First-principles data

SevenNet-l3i5 (machine-learned potential) gives VNiAs [No. 216] (in the unit cell of VNiSb) a longitudinal wave velocity of the polycrystalline aggregate of 4.656 km s⁻¹, a polycrystalline shear wave velocity of 2.031 km s⁻¹ and a ΘD (elastic) of 264.9 K.

AM05 predicts that hexagonal-diamond Ge [P63/mmc] (at 1.5 GPa) (remark: without LO-TO splitting) has a highest-frequency Γ mode without LO–TO splitting of 293 cm^-1. When Ge (4-layer polytype, P63/mmc) at ambient pressure is measured, the highest zone-centre phonon is 299 cm⁻¹ (powder, Raman).

PBEsol predicts that Cs₂AgAlH₆ [No. 225] has a lowest zone-center optical phonon frequency (negative if imaginary) of -27.22 cm^-1.

r2SCAN+rVV10 gives ReMo₃Se₈ [No. 44] (remark: doubtful: it includes the strain energy of another functional's geometry) a formation energy from the elements of -0.6 eV/atom.

SevenNet-l3i5 (machine-learned potential) gives GeSc₂Se₂Te₂ [No. 119] (biaxial ε∥ = -0.8%, (001) plane) an atomic volume of 26 Å^3/atom.

PBEsol gives Ba₂TiRuO₆ [No. 225] (I4/m before relaxation) (remark: doubtful: it includes the strain energy of another functional's geometry) a ΔE (vs. Fm3̄m phase) of -0.01 meV/atom.

PBEsol predicts that VSiCSn [No. 156] has a N(E) within ~0.2 eV of EF of 0.577 states/eV per atom, an average vF of 2.366 10⁵ m/s, an electron spin polarization in an energy window around EF of 35.49 % and a largest on-site spin moment of 2.171 μ_B.

MACE-MPA-0 (machine-learned potential) gives YIn2GaO6 [R3] a bulk modulus K of 146 GPa.

EAM (force field) predicts that Ta₂Ag [No. 164] (remark: doubtful: it relaxed to a cell whose proportions differ from the given one's by over 8%) has a bulk modulus K of 163 GPa.

PBEsol gives In5Sn [R32] (+2% biaxial strain in the (0001) plane) a lattice constant a of 5.919 Å, a unit-cell edge length c of 15.59 Å, a D_calc of 7.294 g cm⁻³, a ⟨dNN⟩ of 3.258 Å, a shortest center-to-vertex distance in the In coordination polyhedron of 3.257 Å and a largest In–ligand distance in the first coordination shell of 3.422 Å.

MACE-MPA-0+D3(BJ) (machine-learned potential) predicts that ordered Sn₀.₅Si₀.₅O₂ [No. 20] has a formation energy from the elements of -2.2 eV/atom.

PBEsol gives RbLiTa₂O₆ [No. 225] (at 2.5 GPa) a CBM effective mass of 0.38 m₀.

PBE gives TiSiC₂ [No. 186] (under uniaxial strain of -3% in the [0001] direction) a lowest zone-center optical phonon frequency (negative if imaginary) of 91.27 cm^-1, an orientationally averaged electronic relative permittivity εr,∞ of 12.51 and a static refractive index n(0) averaged over directions of 3.538.

r2SCAN+rVV10 gives ordered Sc₀.₅In₀.₅N [No. 12] a CBM effective mass of 0.42 m₀.

PBE gives cubic PbHfO₃ [No. 221] (initialized in Pm-3m symmetry) a bulk modulus K of 166 GPa. Measurements on PbHfO3 (orthorhombic perovskite, Pbam) find a bulk modulus of 142 GPa.

PBE+D3(BJ) predicts that Sn₃S₅Se [No. 156] (under uniaxial strain of +2% in the [112̄0] direction) has an average Poisson strain of -0.612 %.